DFT results

DFT-PBE predicts that Cd2MgO6Zn3 in P3m1, No. 156 has a mean atomic volume of 13.8 A^3/atom. revPBE predicts that GeMgNa2O4 in Pmm2, No. 25 has a mean atomic volume of 11.1 A^3/atom. revPBE predicts that Ag3KO2 in P-3m1, No. 164 has a mean atomic volume of 26.3 A^3/atom. DFT-PBEsol predicts that In2Al2S3Se in Pm (+0.75% biaxial strain in the (010) plane) has a mean atomic volume of 22.4 A^3/atom. DFT-PBEsol predicts that CNTi2 in R-3m, No. 166 has a mean atomic volume of 9.6 A^3/atom. DFT-PBEsol predicts that GaInO3 II has a mean atomic volume of 11.6 A^3/atom. In the lab, GaInO3 (P63/mmc) shows a volume of 11.42 Å³/atom (diffraction). DFT-PBE gives AgInTe2 in I-42d, No. 122 a mean atomic volume of 35.0 A^3/atom. When it is measured, the volume is 33.02 Å³/atom (diffraction). DFT-PBE gives FeSc3Si3 in Pnma, No. 62 a mean atomic volume of 16.6 A^3/atom. DFT-PBEsol predicts that C3Ta2W in P-3m1, No. 164 has a mean atomic volume of 10.7 A^3/atom. MACE-MPA-0 (machine-learned potential) predicts that CCr4Mo4N7 in P3m1, No. 156 (-2% (0001) biaxial strain) has a mean atomic volume of 9.0 A^3/atom. DFT-PBE gives K3NaCr2O8 in P-3m1 a mean atomic volume of 16.7 A^3/atom. When it is measured, the volume is 15.97 Å³/atom (diffraction). MACE-MPA-0 (machine-learned potential) gives BaHf2O6Pb in P4/mmm, No. 123 a mean atomic volume of 14.6 A^3/atom. DFT-PBEsol predicts that GeHf2O8Si in I-4, No. 82 has a mean atomic volume of 9.9 A^3/atom. PET-OMat-S (machine-learned potential) predicts that ordered Sn0.125Si0.375Ge0.5 in P-43m, No. 215 has a mean atomic volume of 23.7 A^3/atom. DFT (LDA) gives GaSb in I-4m2, No. 119 a mean atomic volume of 22.3 A^3/atom. DFT (LDA) predicts that hcp Al in P63/mmc, No. 194 has a mean atomic volume of 15.9 A^3/atom. Experiment gives Al (Fm-3m) a volume of 16.41 Å³/atom (diffraction). PET-OMat-S (machine-learned potential) predicts that D022-Ga3Ti (under uniaxial strain of -2% in the [110] direction) has a mean atomic volume of 15.7 A^3/atom. Experimentally, unstrained Ga3Ti (I4/mmm) has a volume of 15.67 Å³/atom (diffraction). SCAN predicts that TaTi in P4/mmm, No. 123 has a mean atomic volume of 17.4 A^3/atom. rVV10 predicts that Cl2Mn in C2/m, No. 12 (-2.4% (001) biaxial strain) has a mean atomic volume of 22.0 A^3/atom. DFT-PBEsol predicts that CoInNi in P3m1, No. 156 has a mean atomic volume of 13.3 A^3/atom. DFT (LDA) predicts that CGeSi2 in P-6m2, No. 187 has a mean atomic volume of 18.2 A^3/atom. PET-OMat-S (machine-learned potential) gives ordered In0.75Ga0.25S in I-42m, No. 121 a mean atomic volume of 25.3 A^3/atom. DFT (LDA) predicts that ordered W0.5Mo0.5O3 in P4mm, No. 99 (at 4.5 gigapascals) has a mean atomic volume of 13.3 A^3/atom. SevenNet-l3i5 (machine-learned potential) predicts that TiMnO4 in Cmmm has a mean atomic volume of 10.3 A^3/atom. PET-OMat-S (machine-learned potential) gives CaPbTi2O6 in P4/mmm a mean atomic volume of 12.1 A^3/atom. r²SCAN+rVV10 predicts that Mn4N in Pm-3m (remark: doubtful) has a mean atomic volume of 12.5 A^3/atom. When it is measured, the volume is 11.57 Å³/atom (diffraction). PBE+D3(BJ) gives Se in P3121 a mean atomic volume of 24.2 A^3/atom. As measured, it has a volume of 27.10 Å³/atom (diffraction). DFT-PBEsol predicts that ordered Si0.5Ge0.5 in Imm2, No. 44 (under uniaxial strain of -1.6% in the [100] direction) has a mean atomic volume of 21.1 A^3/atom. DFT-PBE gives HgZnO2 in Cmmm a mean atomic volume of 15.9 A^3/atom. Stillinger-Weber (force field) gives wurtzite GaN (under uniaxial strain of +0.5% in the [11-20] direction) a mean atomic volume of 11.5 A^3/atom. In the lab, unstrained GaN (P63mc) shows a volume of 11.52 Å³/atom (diffraction). DFT (r2SCAN) predicts that MgPb2SSe2 in P-3m1 has a mean atomic volume of 25.5 A^3/atom. DFT-PBE gives AsBrCoHg in P3m1, No. 156 a mean atomic volume of 23.4 A^3/atom.